Simulation summary

Fe3Cr3Ge2 [P-6m2, #187] was studied in GGA-PBE, where its lattice parameter a equals 5.113 Å, its cell length c equals 4.266 Å, its mass per unit volume equals 8.060 g/cm^3 and its mean distance to the closest neighbouring atom equals 2.491 Å. Measurements on MnSe (P63mc) find a volume of 24.70 Å³/atom (diffraction). Within r2SCAN meta-GGA, gamma-MnSe (remark: not the ground state) is found to have a mean atomic volume of 26.0 Å³/atom. Within PBE+D3(BJ), PbSnP2 [P3m1] (remark: without LO-TO splitting) is found to have a highest Γ-point phonon frequency of 362 cm⁻¹. 3C-Ag (-3% strain applied along the [110] axis) was studied in SCC-DFTB (tight binding), where its electronic density of states near the Fermi level (within about 0.2 eV) equals 0.335 states/eV per atom, its mean Fermi speed equals 11.69 10⁵ m/s, its energy relative to the unstrained structure equals 1.397 meV atom⁻¹ and its axial stress under uniaxial loading (tensile positive) equals -1.591 GPa.